Calculated properties

monoclinic C10H12N2 (space group Cc); GW (G0W0 from r2SCAN); calculated Eg^dir: 5.130 eV
orthorhombic Al3GaP2As2 (space group Amm2), -2.4% biaxial strain in the (010) plane; LAK; calculated Eg^dir: 1.769 eV
ScGa2AlN4 (space group Pm); r2SCAN0; calculated Eg^dir: 5.017 eV
orthorhombic HgLi2SiS2Se2 (space group Fmm2); GW (G0W0 from r2SCAN); calculated Eg^dir: 2.992 eV
orthorhombic Ag4CaSrGe2S8 (space group P222); GGA-PBEsol; calculated Eg^dir: 0.155 eV
monoclinic Zr2HfS3Se3 (space group Cm), -0.8% biaxial strain in the (001) plane; HSE03; calculated Eg^dir: 1.336 eV
trigonal barium tetragermanate (space group P321), +0.8% biaxial strain in the (11-20) plane; r²SCAN; calculated Eg^dir: 3.992 eV
K4NiPdS4 (space group C2/m), -3.6% biaxial strain in the (001) plane; r²SCAN; calculated Eg^dir: 1.333 eV
monoclinic C8H2Br4O4 (space group C2/m); HSE06+D3(BJ); calculated Eg^dir: 4.377 eV
rhombohedral Sc7GaN8 (space group R-3m); GGA-PBEsol (remark: doubtful: the gap is so narrow that the bands may be crossed or inverted); calculated Eg^dir: 0.987 eV
Ca3Al3Sn2TaO14 (space group P321); HSE; calculated Eg^dir: 4.840 eV
tetragonal Bi2CuAgO2S2 (space group P-4m2); N12-SX; calculated Eg^dir: 1.689 eV; median optical transition energy: 5.415 eV
monoclinic Ge2SeTe (space group P21/m), +2.25% shear strain between [100] and [010]; rSCAN; calculated Eg^dir: 0.362 eV
NaBiTi2O6 (space group P4mm); mBJ; calculated Eg^dir: 3.539 eV [lab value: Na0.5Bi0.5TiO3 (alloy, R3c): optical gap 3.03 eV (ceramic, direct-gap Tauc extrapolation, UV-visible Tauc plot)]
BeZnO2 (space group I-42d); LDA; calculated Eg^dir: 2.989 eV
tetragonal NbNa3O8 (space group I-42m); TASK; calculated Eg^dir: 3.821 eV
orthorhombic HgBa2As2 (space group Cmc21), -2.4% biaxial strain in the (001) plane; M08-SO; calculated Eg^dir: 1.786 eV
tetragonal SnPb4Se3Te2 (space group I4mm), +2% biaxial strain in the (001) plane; sX-LDA; calculated Eg^dir: 0.578 eV
wurtzite indium(III) arsenide, +0.8% biaxial strain in the (10-10) plane; HSE; calculated Eg^dir: 0.356 eV; E(ε) − E(0): 1.612 meV per atom; mean in-plane stress (negative in compression): 0.944 GPa [lab value: InAs (wurtzite, P63mc): band gap 0.48 eV (nanostructure, 10 K, polarized photocurrent spectroscopy)]
IBrCl2 (space group P-1); rVV10; calculated Eg^dir: 1.126 eV
LiNaBi2Se4 (space group P2/m); HSE; calculated Eg^dir: 1.741 eV
monoclinic C2As2F12N2Te4 (space group P21/c); MS0; calculated Eg^dir: 1.725 eV
monoclinic stannic oxide (space group C2/m); r²SCAN; calculated Eg^dir: 2.156 eV [lab value: SnO2 (rutile, P42/mnm): band gap 3.8 eV (powder, UV-vis-NIR diffuse reflectance)]
Pb2STe (space group Pmc21); HSE (remark: doubtful: it relaxed to a cell whose proportions differ from the given one's by over 8%); calculated Eg^dir: 1.859 eV
rhombohedral C3H12InN (space group R3m), at 3 GPa; DD-RSH-CAM; calculated Eg^dir: 8.059 eV
CuZnAs (space group P63mc); HSE (remark: doubtful); calculated Eg^dir: 0.304 eV
cubic dimagnesium germanide, +2% biaxial strain in the (111) plane; MN12-SX; calculated Eg^dir: 0.861 eV [lab value: unstrained Mg2Ge (antifluorite, Fm-3m): smallest direct gap 1.64 eV (E0 transition at k = 0, tentative assignment, electroreflectance)]
triclinic C6H2B2Cl2O4 (space group P-1), at 2 GPa; B3LYP; calculated Eg^dir: 4.926 eV
rhombohedral Ag3K3SbAs (space group R3m), at 1.5 GPa; r2SCAN+SOC; calculated Eg^dir: 1.200 eV
Hg2Mg5S7 (space group I-4m2); DD-r2SCANH+SOC; calculated Eg^dir: 2.685 eV
InSe, sheet; GGA-PBEsol; calculated Eg^dir: 1.731 eV
VN (space group I41md); HSE; calculated Eg^dir: 0.625 eV